DFT results

PET-MAD-S 1.6 (machine-learned potential) run on Nb3WSi2 in No. 5 finished: V/N = 15.8 A^3/atom
PBE run on TiMoCoAu in No. 99, -0.8% (001) biaxial strain finished: V/N = 14.9 A^3/atom
PBEsol run on lanthanum lutetium oxide in No. 62, +0.8% (010) biaxial strain finished: V/N = 14.5 A^3/atom
PET-OMAD-S (machine-learned potential) run on Ru2NbVN4 in No. 8, -1.2% (001) biaxial strain finished: V/N = 9.6 A^3/atom
vdW-DF-cx run on In4AsPN2 in No. 111 finished: V/N = 21.3 A^3/atom
PBE run on MgCdZn2S4 in No. 156 finished: V/N = 22.4 A^3/atom
MACE-MPA-0 (machine-learned potential) run on SrSc2TiO6 in No. 155 finished: V/N = 13.0 A^3/atom
PET-OMAD-S (machine-learned potential) run on ordered Sn0.5Ge0.5S in No. 123 finished: V/N = 21.4 A^3/atom
PBEsol run on YNi5 in P6/mmm finished: V/N = 13.0 A^3/atom [experiment: volume = 13.65 Å³/atom (diffraction)]
MACE-MPA-0 (machine-learned potential) run on AlB3N4 in No. 215 finished: V/N = 7.1 A^3/atom
PBEsol run on corundum vanadium sesquioxide, -0.75% (0001) biaxial strain finished: V/N = 9.3 A^3/atom [experiment: unstrained V2O3 (R-3c): volume = 9.88 Å³/atom (diffraction)]
PBEsol run on Co4B3 in No. 15 finished: V/N = 8.1 A^3/atom